Computed values

We ran DFT (r2SCAN) on Y2MnH6 (Fm-3m) and found that its volume is 9.2 Å3/atom.
When dipotassium ferrate (Pnma, No. 62) is calculated with DFT (r2SCAN), the density is 2.90 g/cc, the decomposition energy (negative if stable) is -99 meV per atom and the atomization energy per atom is 4.10 eV atom⁻¹. When it is measured, the density is 2.829 g/cm³.
When LiV3O4 (I4/mmm) is calculated with DFT (r2SCAN), the bulk modulus (K) is 189 GPa, the shear elastic modulus is 113 GPa and the E is 282 GPa.
We ran r2SCAN+D4 on arsenic diiodide (P1̄, No. 2) and found that its density is 4.62 g/cc and its decomposition energy (negative if stable) is 10 meV per atom.
When Hf9Re4Si (P63/mmc) is calculated with DFT (r2SCAN), the volume is 19.5 Å3/atom.
When LiI (P63/mmc) is calculated with hybrid DFT (HSE06), the computed energy band gap is 5.25 eV. Experiment gives LiI (Fm-3m) an optical gap of 5.94 eV (lowest exciton peak).
When zirconium(I) bromide (P2₁/m, No. 11) is calculated with DFT (PBE), the computed energy band gap is 0.00 eV.
When BaLuCuSe₃ (Cmcm, No. 63) is calculated with DFT (r2SCAN), the reaction energy for release of solid selenium is 1.16 eV per Se atom and the weight loss as selenium in the first decomposition step is 6.4 %.
When Pa₂Cu₃Al (P6₃/mmc, No. 194) is calculated with DFT (r2SCAN), the largest local moment is 0.67 μB, the net magnetization is 0.23 T, the modulus of the electron spin polarization P(E_F) is 23 % and the energy advantage of parallel spin alignment over the best alternative arrangement is 13 meV per magnetic atom.
When KNaPdF₆ (P4/nmm, No. 129) is calculated with DFT (r2SCAN), the enthalpy of formation is -2.27 eV atom⁻¹.
We ran DFT (r2SCAN) on LaFe₂Si₂ (I4/mmm, No. 139) and found that its shear elastic modulus is 63 GPa.
When KGaF4 (Cmc21) is calculated with DFT (r2SCAN), the enthalpy of formation is -3.00 eV atom⁻¹.
When AcAuTe (Pnma, No. 62) is calculated with hybrid DFT (HSE06), the computed energy band gap is 0.65 eV.
When CsBi2Br7 (P42/m) is calculated with HSEsol, the enthalpy of formation is -0.94 eV atom⁻¹.
When LaYO2Cl2 (Pmma) is calculated with DFT (r2SCAN), the density is 5.00 g/cc, the decomposition energy (negative if stable) is 21 meV per atom and the atomization energy per atom is 6.16 eV atom⁻¹.
We ran DFT (r2SCAN) on BaPd₂Sn₂ (P4/nmm, No. 129) and found that its total magnetic moment per atom is 0.00 μB/atom.
We ran r2SCAN+U on LiNiCoO₄ (P4₁22, No. 91) and found that its computed energy band gap is 1.52 eV.
We ran derived from the RPA on formation and cohesion (on PBEsol's orbitals) on copper disulphide (Pa3̄, No. 205) and found that its RPA formation energy per S atom is -0.24 eV.
We ran r2SCAN+U on MnFeO(BO₃) (Pnma, No. 62) and found that its total magnetic moment per atom is 0.00 μB/atom.
We ran DFT (r2SCAN) on ordered CsHg₀.₅Zn₀.₅F₃ (R3̄m, No. 166) and found that its density is 6.36 g/cc, its decomposition energy (negative if stable) is 13 meV per atom and its atomization energy per atom is 3.34 eV atom⁻¹.
When CsAu₃O₂ (P3̄m1, No. 164) is calculated with r2SCAN+rVV10, the computed energy band gap is 2.15 eV.
We ran DFT (PBE) on YRhGa (Pnma, No. 62) and found that its density is 7.55 g/cc, its atomization energy per atom is 5.06 eV atom⁻¹ and its DOS at E_F is 0.62 per eV per atom.
We ran DFT (r2SCAN) on Rb₂RhF₆ (P3̄m1, No. 164) and found that its reaction energy for F₂ evolution is 4.32 eV per molecule and its relative mass loss Δm/m_0 for the first F₂ release step is 4.9 %.
When LiDyS₂ (R3̄m, No. 166) is calculated with vdW-DF3-opt2, the volume is 20.0 Å3/atom.
We ran r2SCAN+U, with Eu²⁺ and U = 5 eV on europium diselenide (I4/mcm, No. 140) and found that its position of the lowest unoccupied 4f level (r2SCAN+U) is 8.9 eV and its r2SCAN+U energy of the highest occupied 4f state is -1.3 eV.
When NaClF2 (R-3m) is calculated with r2SCAN+rVV10, the total magnetic moment per atom is 0.00 μB/atom.
When ScBN2 (I-42d) is calculated with r2SCANh, the computed smallest direct gap is 2.30 eV, the density is 4.08 g/cc and the decomposition energy (negative if stable) is 508 meV per atom.
When lanthanum oxysulphide (I4/mmm, No. 139) is calculated with DFT (PBE), the enthalpy of formation is -3.07 eV atom⁻¹. When La2O2S (P-3m1) is measured, the formation enthalpy is -1724 kJ/mol, or -3.573 eV/atom (powder, average of compiled experimental values).
We ran r2SCAN+U on Co₂O(PO₄) (P1̄, No. 2) and found that its enthalpy of formation is -1.78 eV atom⁻¹.
When PtTeSe (P2₁, No. 4) is calculated with r2SCAN+D3, the computed energy band gap is 1.13 eV.
When SrNi₃O₆ (C2/m, No. 12) is calculated with r2SCAN+rVV10, the largest local moment is 1.60 μB, the net magnetization is 0.00 T and the energy advantage of parallel spin alignment over the best alternative arrangement is -8 meV per magnetic atom.
We ran DFT (r2SCAN) on K₄Cu₄Sn₅Sb₇ (R3m, No. 160) and found that its volume is 29.6 Å3/atom.